| Crystal | Symmetry | Case | Theory | Remark | Result | experiment |
|---|---|---|---|---|---|---|
| vacancy-ordered double perovskite cesium chlorostannate | - | (001) biaxial strain, ε∥ = +2%, ε⊥ = 0 | PET-OMAD-S+D3(BJ) (machine-learned potential) | - | min. optical phonon freq. at Γ (imag. as negative) 49.12 cm^-1 | - |
| Cd5Se4Te | Imm2, #44 | - | Stillinger-Weber (force field) | without LO-TO splitting | top zone-centre optical mode 255 cm^-1 | - |
| GeSnO4 | Cmmm | - | SevenNet-0 (machine-learned potential) | - | cell volume per atom 11.1 Å³/atom | - |
| chalcopyrite CGSe | - | at p = 2 GPa | PBE | - | calculated energy gap 0.17 eV | CuGaSe2 (I-42d) at ambient pressure: band gap 1.63 eV |
| B1 aluminium nitride | - | at p = 1.5 GPa | PBEsol | - | calculated min. direct gap 5.734 eV | AlN (F-43m): smallest direct gap 5.93 eV (film, spectroscopic ellipsometry) |
| TiHfCN | P4/mmm, #123 | - | r2SCAN | - | electronic DOS in a window of about ±0.2 eV centered on the Fermi energy 0.277 states/eV per atom; Fermi velocity averaged over the Fermi surface 7.095 10⁵ m/s | - |
| WS3 | Pm-3m | - | PET-MAD-S 1.6 (machine-learned potential) | - | cell volume per atom 25.3 Å³/atom | - |
| Li2VP2O8 | Cc, #9 | - | PBE+U | - | ΔHf -2.69 eV per atom | - |
| AlB4P5 | Cm | - | PET-OMat-S (machine-learned potential) | - | elastic Debye temperature θD 839.0 K | - |
| cobalt platinum germanide CoPtGe2 | P21, #4 | - | MACE-MPA-0 (machine-learned potential) | doubtful: it relaxed to a cell whose proportions differ from the given one's by over 8% | ΔHf -0.18 eV per atom | - |
| TiHf2C2N | I4mm, #107 | -1.5% [110] uniaxial strain | MACE-MPA-0 (machine-learned potential) | - | energy relative to the unstrained structure 4.352 meV/atom; uniaxial tensile stress (negative in compression) -8.192 GPa | - |
| In2Ga3As3Sb2 | R3m, #160 | - | MS2 | - | calculated energy gap 0.00 eV | - |
| MnZnSSe | Cm, #8 | - | MACE-MPA-0 (machine-learned potential) | - | ΔHf -0.64 eV per atom | - |
| sodium lanthanum titanate | P4/mmm, #123 | - | PBEsol | - | cell volume per atom 11.6 Å³/atom | - |
| ScGaN2 | P-4m2 | - | GW (G0W0@PBE) | - | calculated min. direct gap 3.427 eV | - |
| niobium manganese nitride NbMnN | I-4m2, #119 | - | r2SCAN | - | net magnetization 1.00 μB/atom | - |
| CuPt-ordered InGaSb2 | R3m | at 1.5 GPa | BLYP | - | cell volume per atom 34.2 Å³/atom | - |
| W3Mo5 intermetallic | Cmm2, #35 | +2.4% [100] uniaxial strain | EAM (force field) | - | energy relative to the unstrained structure 10.29 meV/atom; uniaxial tensile stress (negative in compression) 8.561 GPa | - |
| cubic calcium titanium trioxide | Pm-3m, #221 | - | rev-vdW-DF2 | doubtful | hole effective mass (harmonic mean over directions) 1.150 m_0 | - |
| copper zinc lead sulfide Cu2ZnPbS4 | Pmn21, #31 | - | r2SCAN+D3(BJ) | doubtful: it includes the strain energy of another functional's geometry | ΔHf -0.52 eV per atom | - |
| TaSiC2 | P63mc, #186 | under biaxial strain of +0.75% in the (0001) plane | PBEsol | - | lattice strain Δd/d0 of the (0001) planes -0.393 % | - |
| Ir2TlPb2 intermetallic | P-3m1, #164 | -1.2% [0001] uniaxial strain | PET-OMat-S (machine-learned potential) | - | cell volume per atom 22.6 Å³/atom | - |
| NiCu | Cmmm | - | LAK | doubtful | electronic DOS in a window of about ±0.2 eV centered on the Fermi energy 0.830 states/eV per atom | - |
| Ge2CO6 | C222, #21 | - | HSE06 | - | calculated energy gap 5.50 eV | - |